Computed values

Formula, Space group, Case, Method, Remark, Result, lab value
sodium silicide, Pm-3m, -, vdW-DF-cx, -, atomic volume 20.6 A^3/atom, "NaSi (C2/c): volume = 24.23 Å³/atom (293 K, diffraction)"
TaNbC2, R-3m, -, MS2, -, electronic DOS in a window of about ±0.2 eV centered on the Fermi energy 0.318 states/eV per atom; Fermi velocity averaged over the Fermi surface 7.835 10⁵ m/s, -
CdZn3Se2Te2, Pm, at 1 GPa, DFT-r2SCAN, doubtful, hole effective mass m_h* harmonically averaged over directions 0.480 m0, -
Zn3Mg2O5, Imm2, -, r2SCAN+D3(BJ), -, calculated energy gap 1.94 eV, "Zn0.6Mg0.4O (alloy, wurtzite, P63mc): optical gap = 4.35 eV (film, 298 K, direct-gap plot, excitonic edge, barrier layer, optical transmittance)"
AlBNP, P3m1, +1% biaxial strain in the (0001) plane, PET-OMat-S (machine-learned potential), -, atomic volume 11.8 A^3/atom, -
Ti3S2Se4, P3m1, -, PBE+D3(BJ), -, formation energy from the elements -1.22 eV atom⁻¹, -
HfSnSi2O8, I-4m2, -2.4% biaxial strain in the (001) plane, DFT-PBE, -, calculated smallest direct gap 2.912 eV, -
GeC2O6, C222, -, WC, -, calculated smallest direct gap 3.890 eV, -
BiRh2Zr2Sb, R3m, +1.5% [0001] uniaxial strain, HSE06@PBE, -, calculated smallest direct gap 1.922 eV, -
MoW2O9, P-3m1, ε_biax = +1% in the (0001) plane, DFT-PBE, -, total energy per atom referenced to zero strain 2.364 meV per atom; average in-plane stress (tensile positive) 2.828 GPa, -
AlGaLi2O4, P2/m, at a pressure of 7.5 GPa, DFT-PBE, -, effective mass of electrons 0.49 m0, -
3C-silicon carbide, F-43m, -, PET-OMat-S (machine-learned potential), -, atomic volume 10.5 A^3/atom, volume = 10.35 Å³/atom (diffraction)
MgNaKF4, I4mm, ε_biax = -1.2% in the (001) plane, PBE+rVV10L, -, effective mass of electrons 0.57 m0, -
SnSSe, P-3m1, -, PET-OMat-S+D3(BJ) (machine-learned potential), -, atomic volume 24.1 A^3/atom, -
NaCl-type potassium hydride, -, -, PET-OMAD-S (machine-learned potential), -, shear modulus (VRH average) 10.77 GPa; Young's modulus (Voigt–Reuss–Hill average) 25.75 GPa; elastic stiffness coefficient c11 30.96 GPa; elastic stiffness coefficient c12 5.62 GPa; elastic stiffness coefficient c44 9.67 GPa; VRH Poisson's ratio 0.195, -
B4 magnesium oxide, -, -, DFT-PBE, -, lowest zone-centre optic mode frequency (negative when imaginary) 199.1 cm⁻¹, -